Calculations on α-strontium cyanamide (space group Pnma) with Boltzmann equation in r²SCAN yield an off-diagonal share of the lattice thermal conductivity at 300 K from r2SCAN Boltzmann transport of 4.21 %, a ratio of largest to smallest principal lattice thermal conductivity at 300 K from the phonon Boltzmann equation at the r²SCAN level of 1.94, a lattice thermal conductivity along the least conductive direction at 300 K (r2SCAN) of 3.20 W/(m K), a mean phonon Γ/ω at 300 K (r2SCAN BTE) of 2.24 % and an average κ_L at 300 K (BTE, r2SCAN) of 4.58 W/(m K). With Boltzmann equation in r²SCAN, we obtain for HgCd2ZnSb4 (space group Pc) an off-diagonal share of the lattice thermal conductivity at 300 K from r2SCAN Boltzmann transport of 37.33 %, a ratio of largest to smallest principal lattice thermal conductivity at 300 K from the phonon Boltzmann equation at the r²SCAN level of 1.32, a worst-direction phonon thermal conductivity k_ph at 300 K (Boltzmann transport, r2SCAN) of 0.31 W/(m K), a mean phonon Γ/ω at 300 K (r2SCAN BTE) of 6.81 % and an average κ_L at 300 K (BTE, r2SCAN) of 0.38 W/(m K). Calculations on wurtzite-stannite Cu2CdGeS4 (space group Pmn21) with Boltzmann equation in r²SCAN yield an off-diagonal share of the lattice thermal conductivity at 300 K from r2SCAN Boltzmann transport of 2.76 %, a ratio of largest to smallest principal lattice thermal conductivity at 300 K from the phonon Boltzmann equation at the r²SCAN level of 1.29, a worst-direction phonon thermal conductivity k_ph at 300 K (Boltzmann transport, r2SCAN) of 3.77 W/(m K), a mean phonon Γ/ω at 300 K (r2SCAN BTE) of 2.72 % and an avg. lattice thermal conductivity (LTC) at 300 K with the r2SCAN meta-GGA of 4.5 W/(m K). With Boltzmann equation in r²SCAN+rVV10, we obtain for CuAuAs2Te2 (space group P21/c) an off-diagonal share of the lattice thermal conductivity at 300 K from r2SCAN Boltzmann transport of 6.40 %, a ratio of largest to smallest principal lattice thermal conductivity at 300 K from the phonon Boltzmann equation at the r²SCAN level of 2.25, a worst-direction phonon thermal conductivity k_ph at 300 K (Boltzmann transport, r2SCAN) of 0.96 W/(m K), a mean phonon Γ/ω at 300 K (r2SCAN BTE) of 1.68 % and an average κ_L at 300 K (BTE, r2SCAN) of 1.63 W/(m K). Calculations on stannite Cu2CdSiTe4 (space group I-42m) with Boltzmann equation in r²SCAN+rVV10 yield an off-diagonal share of the lattice thermal conductivity at 300 K from r2SCAN Boltzmann transport of 1.94 %, a ratio of largest to smallest principal lattice thermal conductivity at 300 K from the phonon Boltzmann equation at the r²SCAN level of 1.27, a worst-direction phonon thermal conductivity k_ph at 300 K (Boltzmann transport, r2SCAN) of 4.26 W/(m K), a mean phonon Γ/ω at 300 K (r2SCAN BTE) of 1.56 % and an average κ_L at 300 K (BTE, r2SCAN) of 5.02 W/(m K). With Boltzmann equation in r²SCAN+rVV10, we obtain for CsTl3Sn4S6 (space group P-1) an off-diagonal share of the lattice thermal conductivity at 300 K from r2SCAN Boltzmann transport of 41.97 %, a ratio of largest to smallest principal lattice thermal conductivity at 300 K from the phonon Boltzmann equation at the r²SCAN level of 2.05, a worst-direction phonon thermal conductivity k_ph at 300 K (Boltzmann transport, r2SCAN) of 0.31 W/(m K), a mean phonon Γ/ω at 300 K (r2SCAN BTE) of 6.39 % and an isotropically averaged lattice contribution to the thermal conductivity at 300 K (vdW-corrected r2SCAN) of 0.44 W/(m K). Calculations on Al4GeO8 (space group P42/nnm) with Boltzmann equation in r²SCAN yield an off-diagonal share of the lattice thermal conductivity at 300 K from r2SCAN Boltzmann transport of 1.94 %, a ratio of largest to smallest principal lattice thermal conductivity at 300 K from the phonon Boltzmann equation at the r²SCAN level of 1.07, a lattice thermal conductivity along the least conductive direction at 300 K (r2SCAN) of 30.6 W/(m K), a mean phonon Γ/ω at 300 K (r2SCAN BTE) of 0.64 % and an average κ_L at 300 K (BTE, r2SCAN) of 32.07 W/(m K). With Boltzmann equation in r²SCAN, we obtain for Co3AlO6 (space group Pc) an off-diagonal share of the lattice thermal conductivity at 300 K from r2SCAN Boltzmann transport of 0.36 %, a ratio of largest to smallest principal lattice thermal conductivity at 300 K from the phonon Boltzmann equation at the r²SCAN level of 1.26, a worst-direction phonon thermal conductivity k_ph at 300 K (Boltzmann transport, r2SCAN) of 54.41 W/(m K), a mean phonon Γ/ω at 300 K (r2SCAN BTE) of 0.33 %, an average κ_L at 300 K (BTE, r2SCAN) of 61.78 W/(m K) and a mean phonon thermal conductivity κ_ph at 300 K and 20 nm grain size calculated with the r2SCAN functional of 11.2 W/(m K). Calculations on ZnSb2 (space group I4122) with Boltzmann equation in r²SCAN+rVV10 yield an off-diagonal share of the lattice thermal conductivity at 300 K from r2SCAN Boltzmann transport of 3.93 % and a mean phonon Γ/ω at 300 K (r2SCAN BTE) of 2.39 %. Calculations on InTa7O19 (space group P-6c2) with Boltzmann equation in r²SCAN yield an off-diagonal share of the lattice thermal conductivity at 300 K from r2SCAN Boltzmann transport of 54.01 % and a mean relative phonon linewidth at 300 K (r2SCAN) of 6.2 %. With Boltzmann equation in r²SCAN+rVV10, we obtain for Cs2BeGeTe4 (space group Cc) an off-diagonal share of the lattice thermal conductivity at 300 K from r2SCAN Boltzmann transport of 25.98 %, a ratio of largest to smallest principal lattice thermal conductivity at 300 K from the phonon Boltzmann equation at the r²SCAN level of 2.58, a worst-direction phonon thermal conductivity k_ph at 300 K (Boltzmann transport, r2SCAN) of 0.24 W/(m K), a mean phonon Γ/ω at 300 K (r2SCAN BTE) of 2.74 % and an isotropically averaged lattice contribution to the thermal conductivity at 300 K (vdW-corrected r2SCAN) of 0.49 W/(m K). Calculations on Cd2Sn2SbP3 (space group C2) with Boltzmann equation in r²SCAN+rVV10 yield an off-diagonal share of the lattice thermal conductivity at 300 K from r2SCAN Boltzmann transport of 0.55 %, a ratio of largest to smallest principal lattice thermal conductivity at 300 K from the phonon Boltzmann equation at the r²SCAN level of 1.21, a worst-direction phonon thermal conductivity k_ph at 300 K (Boltzmann transport, r2SCAN) of 7.62 W/(m K), a mean phonon Γ/ω at 300 K (r2SCAN BTE) of 0.83 % and an average κ_L at 300 K (BTE, r2SCAN) of 8.38 W/(m K). With Boltzmann equation in r²SCAN, we obtain for ZnSi2PN5 (space group P21) an off-diagonal share of the lattice thermal conductivity at 300 K from r2SCAN Boltzmann transport of 1.35 %, a ratio of largest to smallest principal lattice thermal conductivity at 300 K from the phonon Boltzmann equation at the r²SCAN level of 1.47, a worst-direction phonon thermal conductivity k_ph at 300 K (Boltzmann transport, r2SCAN) of 14.07 W/(m K), a mean phonon Γ/ω at 300 K (r2SCAN BTE) of 0.87 %, an average κ_L at 300 K (BTE, r2SCAN) of 17.87 W/(m K) and a mean phonon thermal conductivity κ_ph at 300 K and 20 nm grain size calculated with the r2SCAN functional of 4 W/(m K). Calculations on ThNiSn (space group Pnma) with Boltzmann equation in r²SCAN yield an off-diagonal share of the lattice thermal conductivity at 300 K from r2SCAN Boltzmann transport of 13.45 % and a mean phonon Γ/ω at 300 K (r2SCAN BTE) of 4.64 %. Calculations on CrRh3O6 (space group Pc) with Boltzmann equation in r²SCAN yield an off-diagonal share of the lattice thermal conductivity at 300 K from r2SCAN Boltzmann transport of 1.00 % and a mean phonon Γ/ω at 300 K (r2SCAN BTE) of 0.50 %. Calculations on orthorhombic beryllium silicon nitride with Boltzmann equation in r²SCAN yield an off-diagonal share of the lattice thermal conductivity at 300 K from r2SCAN Boltzmann transport of 0.18 %, a ratio of largest to smallest principal lattice thermal conductivity at 300 K from the phonon Boltzmann equation at the r²SCAN level of 1.06, a worst-direction phonon thermal conductivity k_ph at 300 K (Boltzmann transport, r2SCAN) of 144.57 W/(m K), a mean phonon Γ/ω at 300 K (r2SCAN BTE) of 0.16 % and an avg. lattice thermal conductivity (LTC) at 300 K with the r2SCAN meta-GGA of 149.2 W/(m K). With Boltzmann equation in r²SCAN, we obtain for BeGaBO4 (space group I212121) an off-diagonal share of the lattice thermal conductivity at 300 K from r2SCAN Boltzmann transport of 1.00 %, a ratio of largest to smallest principal lattice thermal conductivity at 300 K from the phonon Boltzmann equation at the r²SCAN level of 1.17, a worst-direction phonon thermal conductivity k_ph at 300 K (Boltzmann transport, r2SCAN) of 29.43 W/(m K), a mean phonon Γ/ω at 300 K (r2SCAN BTE) of 0.59 % and an average κ_L at 300 K (BTE, r2SCAN) of 31.93 W/(m K). Calculations on Y3AgCuAuTe6 (space group Cm) with Boltzmann equation in r²SCAN yield an off-diagonal share of the lattice thermal conductivity at 300 K from r2SCAN Boltzmann transport of 19.23 %, a ratio of largest to smallest principal lattice thermal conductivity at 300 K from the phonon Boltzmann equation at the r²SCAN level of 1.73, a worst-direction phonon thermal conductivity k_ph at 300 K (Boltzmann transport, r2SCAN) of 0.59 W/(m K), a mean phonon Γ/ω at 300 K (r2SCAN BTE) of 5.19 % and an average κ_L at 300 K (BTE, r2SCAN) of 0.84 W/(m K). Calculations on In2AsP (space group P-4m2) with Boltzmann equation in r²SCAN+rVV10 yield an off-diagonal share of the lattice thermal conductivity at 300 K from r2SCAN Boltzmann transport of 0.09 %, a ratio of largest to smallest principal lattice thermal conductivity at 300 K from the phonon Boltzmann equation at the r²SCAN level of 1.07, a worst-direction phonon thermal conductivity k_ph at 300 K (Boltzmann transport, r2SCAN) of 36.00 W/(m K), a mean phonon Γ/ω at 300 K (r2SCAN BTE) of 0.82 % and an average κ_L at 300 K (BTE, r2SCAN) of 37.78 W/(m K). With Boltzmann equation in r²SCAN, we obtain for half-Heusler titanium cobalt antimonide an off-diagonal share of the lattice thermal conductivity at 300 K from r2SCAN Boltzmann transport of 0.38 %, a ratio of largest to smallest principal lattice thermal conductivity at 300 K from the phonon Boltzmann equation at the r²SCAN level of 1.00, a worst-direction phonon thermal conductivity k_ph at 300 K (Boltzmann transport, r2SCAN) of 24.97 W/(m K), a mean phonon Γ/ω at 300 K (r2SCAN BTE) of 0.39 % and an average κ_L at 300 K (BTE, r2SCAN) of 24.97 W/(m K). Experimentally, it has a thermal conductivity of 24 W/(m K) (half-Heusler, 298 K). With Boltzmann equation in r²SCAN, we obtain for K2NaNi3H9 (space group R-3m) an off-diagonal share of the lattice thermal conductivity at 300 K from r2SCAN Boltzmann transport of 2.00 % and a mean phonon Γ/ω at 300 K (r2SCAN BTE) of 1.70 %. Calculations on WSiP3 (space group P63/mmc) with Boltzmann equation in r²SCAN+rVV10 yield an off-diagonal share of the lattice thermal conductivity at 300 K from r2SCAN Boltzmann transport of 0.00 % and a mean relative phonon linewidth at 300 K (dispersion-corrected r2SCAN) of 0.2 %. Calculations on ZrSn3O8 (space group P2/c) with Boltzmann equation in r²SCAN yield an off-diagonal share of the lattice thermal conductivity at 300 K from r2SCAN Boltzmann transport of 3.00 %, a ratio of largest to smallest principal lattice thermal conductivity at 300 K from the phonon Boltzmann equation at the r²SCAN level of 1.31, a worst-direction phonon thermal conductivity k_ph at 300 K (Boltzmann transport, r2SCAN) of 13.07 W/(m K), a mean phonon Γ/ω at 300 K (r2SCAN BTE) of 1.00 % and an average κ_L at 300 K (BTE, r2SCAN) of 15.14 W/(m K). Calculations on γ-lithium aluminum oxide with Boltzmann equation in r²SCAN yield an off-diagonal share of the lattice thermal conductivity at 300 K from r2SCAN Boltzmann transport of 2.78 %, a ratio of largest to smallest principal lattice thermal conductivity at 300 K from the phonon Boltzmann equation at the r²SCAN level of 1.26, a worst-direction phonon thermal conductivity k_ph at 300 K (Boltzmann transport, r2SCAN) of 16.97 W/(m K), a mean phonon Γ/ω at 300 K (r2SCAN BTE) of 1.21 %, an average κ_L at 300 K (BTE, r2SCAN) of 18.42 W/(m K) and a mean phonon thermal conductivity κ_ph at 300 K and 20 nm grain size calculated with the r2SCAN functional of 6 W/(m K). Experiment gives LiAlO2 (P41212) a thermal conductivity of 13.5 W/(m K) (300 K, experimental value quoted from Ortiz et al.).